Compound	Symmetry	Functional	Result	lab value
ordered Mg<sub>0.2</sub>Zn<sub>0.8</sub>O	R3m	PBE	D<sub>calc</sub> 4.919 g/cm3; average nearest-neighbor distance 1.999 Å; unit cell dimension a 3.272 Å; cell length c 39.96 Å; avg. NN distance at the Mg site (4 neighbors) 1.988 Å	-
ordered Mg<sub>0.4</sub>Hg<sub>0.6</sub>O	Imm2	PBEsol	D<sub>calc</sub> 8.074 g/cm3; average nearest-neighbor distance 2.050 Å; unit cell dimension a 3.420 Å; length of lattice vector b 17.61 Å; cell length c 4.987 Å; avg. NN distance at the O site (4 neighbors) 2.149 Å	-
Cu2AuSn	F-43m	PBEsol	D<sub>calc</sub> 11.69 g/cm3; average nearest-neighbor distance 2.733 Å; unit cell dimension a 6.313 Å; avg. NN distance at the Au site (8 neighbors) 2.733 Å	-
quartz-type GeO<sub>2</sub>	-	PBE	D<sub>calc</sub> 4.031 g/cm3; average nearest-neighbor distance 1.766 Å; unit cell dimension a 5.088 Å; cell length c 5.766 Å; avg. NN distance at the Ge site (4 neighbors) 1.768 Å	density 4.28 g/cm³ (hexagonal quartz-like), a = 4.987, c = 5.652 Å (alpha-quartz type, 300 K, diffraction)
PbZrO<sub>3</sub>	Amm2	PBE	D<sub>calc</sub> 7.666 g/cm3; average nearest-neighbor distance 2.113 Å; unit cell dimension a 4.165 Å; length of lattice vector b 5.926 Å; cell length c 6.080 Å; smallest separation between any lead atom and another atom 2.381 Å	a = 4.134, b = 5.89, c = 5.897 Å (diffraction, on the paper's own axes); PbZrO3 (Pbam): density 8.3 g/cm³
Li<sub>2</sub>CaSi<sub>2</sub>O<sub>6</sub>	R-3	PBE	D<sub>calc</sub> 2.309 g/cm3; average nearest-neighbor distance 1.722 Å; unit cell dimension a 5.333 Å; cell length c 18.05 Å; avg. NN distance at the Ca site (6 neighbors) 2.377 Å	-
In2GaAlN4	Ama2	r2SCAN	D<sub>calc</sub> 6.050 g/cm3; average nearest-neighbor distance 1.956 Å; unit cell dimension a 6.692 Å; length of lattice vector b 6.711 Å; cell length c 9.346 Å	-
W3ReS4Se4	P-6m2	PBE+D3(BJ)	D<sub>calc</sub> 8.791 g/cm3; average nearest-neighbor distance 2.457 Å; unit cell dimension a 3.234 Å; cell length c 24.65 Å; avg. NN distance at the W site (6 neighbors) 2.492 Å	-
Ca<sub>2</sub>HfSnO<sub>6</sub>	Amm2	PBEsol	D<sub>calc</sub> 5.852 g/cm3; average nearest-neighbor distance 2.093 Å; unit cell dimension a 4.039 Å; length of lattice vector b 8.060 Å; cell length c 8.252 Å; avg. NN distance at the Ca site (4 neighbors) 2.453 Å	-
Ag<sub>2</sub>PbBiI	P3m1	rev-vdW-DF2	D<sub>calc</sub> 8.107 g/cm3; average nearest-neighbor distance 2.947 Å; unit cell dimension a 4.682 Å; cell length c 8.187 Å; avg. NN distance at the Bi site (7 neighbors) 3.001 Å	-
ThCd<sub>2</sub>	P6/mmm	PBEsol	D<sub>calc</sub> 10.32 g/cm3; average nearest-neighbor distance 3.051 Å; unit cell dimension a 5.024 Å; cell length c 3.363 Å; avg. NN distance at the Cd site (3 neighbors) 2.900 Å	a = 5.005, c = 3.514 Å (AlB2 type)
Ba<sub>3</sub>HfSn<sub>2</sub>O<sub>9</sub>	P4/mmm	PBEsol	D<sub>calc</sub> 7.627 g/cm3; average nearest-neighbor distance 2.233 Å; unit cell dimension a 4.139 Å; cell length c 12.35 Å; avg. NN distance at the Ba site (12 neighbors) 2.922 Å	-